ordered Mg₀.₂₅Cd₀.₂₅Zn₀.₅S(010) (space group Cm, no. 8), 7.8 Å thick
functional: LDA
electron affinity: 4.12 eV

CdSnCl₄ (space group C2/m, no. 12), isolated sheet, 1-layer-thick film
functional: HSE06@PBE
ionization energy: 7.34 eV

NbMo₂(0001) (space group P-3m1, no. 164), 5.6 Å thick
functional: GGA-PBE
mean nearest-neighbour distance: 2.544 Å
slab thickness d between the centres of the outermost atoms: 4.065 Å
minimum interatomic distance: 2.475 Å

GaAlO3 (space group R-3), (0001) surface, 4.5 Å film
functional: HSE06@PBE
computed direct gap Eg,dir: 4.395 eV
experiment: GaAlO3 (alloy, R-3c): band gap 6.45 eV (film, XPS energy-loss onset)

SrMgO₂(001) (space group Pnma, no. 62), 5.7 Å thick
functional: rigid-ion Morse (force field)
surface energy per unit area: 1.08 J m⁻²

TlGaPAs(11-20) (space group P3m1, no. 156), 8.2 Å thick
functional: PET-OMAD-S (machine-learned potential)
surface energy per unit area: 0.37 J m⁻²

AgCuAl₂(11-20) (space group P-6m2, no. 187), 7.1 Å thick
functional: r2SCAN+SOC
remark: doubtful
D(E) averaged from about 0.2 eV below to about 0.2 eV above EF: 0.313 states/eV per atom

karrooite (MgTi2O5) (space group Cmcm), (001) surface, 5.0 Å film
functional: GGA-PBE
ionization energy: 5.96 eV

sinoite (disilicon dinitride oxide), (110) surface plane, 9.4 Å thick
functional: r²SCAN
computed direct gap Eg,dir: 4.423 eV

ScInGaAlO₆ (space group R3, no. 146)
functional: GGA-PBEsol
a-axis lattice constant: 5.169 Å
cell length c: 13.75 Å

B2 TaW(110), 6.9 Å thick
functional: WC
computed VBM–CBM gap: 0.00 eV

SnGeO4 (space group P-421m)
functional: HSE06
computed direct gap Eg,dir: 2.842 eV

Th₂Cu (space group I4/mcm, no. 140), neutral interstitial copper, 24-atom supercell
functional: r²SCAN
displacement d_max of the most displaced host atom: 0.827 Å

InGaNAs (space group P3m1, no. 156)
functional: PET-OMat-S (machine-learned potential)
elastic stiffness c44: 21.09 GPa
ν_VRH: 0.306
hardness (Vickers, empirical estimate): 5.337 GPa
polycrystalline longitudinal sound velocity: 4.679 km s⁻¹
polycrystalline transverse sound velocity: 2.474 km s⁻¹
Debye temperature from elastic wave velocities: 305.1 K

ordered Ge₀.₅Si₀.₅O₂(110) (space group C222₁, no. 20), 15.0 Å thick
functional: LDA
ionization energy: 8.60 eV

MnCo₂Ni (space group Pmm2, no. 25)
functional: r²SCAN
D(E) averaged from about 0.4 eV below to about 0.4 eV above EF: 0.814 states/eV per atom
spin polarization near EF: -57.87 %
maximum site-projected spin moment: 3.382 Bohr magnetons